First-principles data

| formula | space group | system | functional | remark | result | experiment |
|---|---|---|---|---|---|---|
| type-I clathrate Si | Pm-3n | (100) surface, ending in 2 Si over 4 Si, from the bulk band edges | r2SCAN | - | electron affinity 4.07 eV | Si (Fd-3m): electron affinity = 3.83 eV ((100) face, angle-resolved UPS) |
| YAG (Y3Al5O12) | Ia-3d | Cu on Y's site | HSE06 | - | transition level above valence band (0/-1) 1.06 eV; transition level below conduction band (0/-1) 5.24 eV; transition level above valence band (-1/-2) 3.99 eV; transition level below conduction band (-1/-2) 2.31 eV | - |
| PdAu4In2 | Cmmm, no. 65 | (010)-oriented surface, terminated by a half-occupied layer of PdIn2, with 4 Au beneath | r2SCAN | - | tensile surface stress averaged over directions 0.6 N/m | - |
| BaHfSi3O9 | P-6c2, no. 188 | Si-on-Hf antisite | r2SCAN with HSE06 band edges | - | zero phonon line (electron capture at charge +1) 5.35 eV; relaxation energy (electron capture at charge +1) 1.41 eV; mean phonon energy (electron capture at charge +1) 83 meV; lower bound on the Huang Rhys factor (electron capture at charge +1) 17.0; classical barrier to nonradiative capture (electron capture at charge +1) 2.75 eV; emission peak if radiative (electron capture at charge +1) 3.94 eV | - |
| Mg2Ir5AlB2 | P4/mbm, no. 127 | (100)-oriented surface, Mg-terminated, with Ir beneath | r2SCAN | - | work function 4.57 eV | - |
| Cu10Te4S13 | Cm, no. 8 | Cl at the S position, Wyckoff position 4b at (0.37, 0.37, 0.52), most favourable chemical potential limit for the defect | r2SCAN with HSE06 band edges | further charges may be stable | formation energy with Fermi level at valence band top (charge +1) 1.47 eV; formation energy with Fermi level at valence band top (charge 0) 0.79 eV; formation energy with Fermi level at valence band top (charge -1) 1.77 eV | - |
| Ba3Al2As4 | Pnma, no. 62 | (001)-oriented surface, Ba-terminated, with As beneath, from the bulk band edges | r2SCAN+rVV10 | - | electron affinity 1.58 eV | - |
| InSe3 | P1 | O on Se's site, site 1a at 0.56 0.9 0.86, in the growth that favours it most | r2SCAN+rVV10 with HSE06 band edges | further charges may be stable | formation energy with Fermi level at valence band top (charge +1) 0.88 eV; formation energy with Fermi level at valence band top (charge 0) 1.03 eV; formation energy with Fermi level at valence band top (charge -2) 2.83 eV | - |
| SrCa2In2Ge | Cmcm, no. 63 | (001)-oriented surface, In-terminated, with Ca beneath | r2SCAN | - | outer atoms move out from slab middle (In) -0.03 Å | - |
| Ba2NH | R-3m | C on N's site | r2SCAN with HSE06 band edges | further charges may be stable | transition level above valence band (+2/+1) 1.47 eV; transition level below conduction band (+2/+1) 0.51 eV; transition level above valence band (+1/0) 1.57 eV; transition level below conduction band (+1/0) 0.41 eV | - |
| Mn(OH)Cl | Pnma, no. 62 | (100)-oriented surface, OHCl-terminated, with Mn beneath | r2SCAN+U+rVV10 | - | filled surface states above valence top 0.20 eV; tensile surface stress averaged over directions 0.6 N/m | - |
| CaCuP | P63/mmc, no. 194 | - | r2SCAN | - | volume 18.3 Å³/atom | - |